TiVO4 [Cmmm, no. 65], +3% biaxial strain in the (001) plane, other dimensions held by PBE → spin polarization near EF 99.72 %, maximum spin magnetic moment on a single atom 0.998 Bohr magnetons, strain energy 21.11 meV per atom, mean in-plane stress σ∥ (positive = tensile) 10.27 GPa
InGaO3 [Cm, no. 8], -1% uniaxial strain along [010] by PBE → maximum distance from O to its first-shell neighbors 2.215 Å, mean ε_trans 0.275 %
MnFeCo2Ni4 [C2/m, no. 12] by PBEsol → density of states N(E) averaged over approximately EF ± 0.2 eV 1.058 states/eV per atom, spin polarization near EF -14.30 %, maximum spin magnetic moment on a single atom 2.763 Bohr magnetons
Si11C [Cm, no. 8], +1.5% shear strain between [010] and [001] by WC → density of states N(E) averaged over approximately EF ± 0.4 eV 0.081 states/eV per atom
Al4Te2SeS [P3m1, no. 156] by HSE06@PBE → theoretical direct band gap 2.131 eV
monoclinic zinc tungstate, +0.5% biaxial strain in the (001) plane by PBE → atomic volume 11.5 Å³ per atom; vs experimental value: unstrained ZnWO4 (P2/c): volume 11.07 Å³/atom (293 K, diffraction)
Mg5ZnP2BiAs [Amm2] by r2SCAN+D3(BJ) (remark: doubtful) → directional harmonic mean hole mass ⟨1/mh*⟩⁻¹ 0.323 m₀
LuYAl2O6 [P4/mmm], on the lattice of LaYAl2O6 by PBE → theoretical bandgap 2.91 eV
rutile magnesium fluoride [P42/mnm, no. 136], +1% biaxial strain in the (001) plane by PET-MAD-S 1.6+D3(BJ) (machine-learned potential) → strain energy 1.363 meV per atom, mean in-plane stress σ∥ (positive = tensile) 2.006 GPa
Sc2PCl3 [P4/mmm, no. 123] by MACE-MPA-0 (machine-learned potential) → lowest Γ-point phonon frequency excluding acoustic modes (imaginary reported as negative) -60.17 1/cm
ZrMoSe4 [P-6m2] by LDA → atomic volume 21.3 Å³ per atom
fluorite-type cobalt disilicide by PBEsol → electronic density of states at the Fermi level N(EF) 0.339 states/eV per atom, Fermi velocity averaged over the Fermi surface 7.614 10⁵ m/s, G_Hill 72.93 GPa, Young's modulus E in the Hill approximation 194.5 GPa, C11 262.3 GPa, C12 160.9 GPa; vs experimental value: Young's modulus 160 GPa, C11 225 GPa (single crystal, 298 K, ultrasonic), C12 138 GPa (single crystal, 298 K, ultrasonic)
Co7Ge4 [P-6m2, no. 187] by PW91 → net spin moment 0.28 Bohr magnetons per atom
Ni2InSb [Pmn21], -3% uniaxial strain along [001] by r2SCAN → theoretical bandgap 0.00 eV
HgSTe4 [Pmmn, no. 59] by PBEsol (remark: doubtful) → density of states N(E) averaged over approximately EF ± 0.4 eV 0.638 states/eV per atom
cubic strontium titanate [Pm-3m, no. 221], +1% uniaxial strain along [001] by PW91 → theoretical direct band gap 2.167 eV; vs experimental value: unstrained SrTiO3 (cubic perovskite, Pm-3m): smallest direct gap 3.77 eV (single crystal, 300 K, spectroscopic ellipsometry)
SnHf2O6 [C2] by HSE06+D3(BJ)-ATM → theoretical bandgap 5.30 eV
CuGe2SnO5 [P3m1, no. 156], +1.5% uniaxial strain along [1-100], other dimensions held by LDA → density of states N(E) averaged over approximately EF ± 0.2 eV 0.293 states/eV per atom
germanium carbide (GeC), atomically thin sheet by revPBE+D3(BJ) → theoretical bandgap 2.17 eV
Li2ZnTiH8 [P-1, no. 2] by PW91 → theoretical direct band gap 1.294 eV
VReS2Te2 [P-6m2] by LDA → theoretical bandgap 0.00 eV
Fe2Co3Ni3 [P4mm], -1.5% uniaxial strain along [110] by MEAM (force field) → atomic volume 11.2 Å³ per atom
ZrTi3N4Cl4 [Cmm2, no. 35] by HSE03 → theoretical bandgap 1.61 eV
PtNi3Si4 [R3, no. 146] by LDA → atomic volume 11.8 Å³ per atom
BiVC2 [P63mc, no. 186], -1.2% biaxial strain in the (0001) plane by LDA → strain energy 4.840 meV per atom, mean in-plane stress σ∥ (positive = tensile) -3.960 GPa
RuCoMnNi [Pmmm, no. 47] by r2SCAN → net spin moment 1.65 Bohr magnetons per atom
Hf4Ni3P8 [P-4m2, no. 115] by SevenNet-l3i5 (machine-learned potential) (remark: without LO-TO splitting) → ω_max(Γ) 362 1/cm
barium sulfide (BaS) [P63/mmc, no. 194], started as wurtzite by GW (G₀W₀@PBE) → theoretical direct band gap 4.015 eV; vs experimental value: BaS (phase not stated): smallest direct gap 3.94 eV (2 K, at X)
Zn2GaAl3O8 [Cm] by SCAN → theoretical bandgap 2.85 eV
KGdGeS4 [P21, no. 4] by PBE+U → maximum spin magnetic moment on a single atom 6.870 Bohr magnetons
YGaAl4N6 [P3m1] by SevenNet-0 (machine-learned potential) → C11 272.8 GPa, C12 114.8 GPa, C13 103.2 GPa, C33 286.7 GPa, C44 -28.04 GPa
Li2PbNP [P4/mmm, no. 123] by RPBE → density of states N(E) averaged over approximately EF ± 0.2 eV 0.596 states/eV per atom, G_Hill 30.35 GPa, Young's modulus E in the Hill approximation 77.26 GPa, C11 115.8 GPa, C12 33.45 GPa, C13 24.91 GPa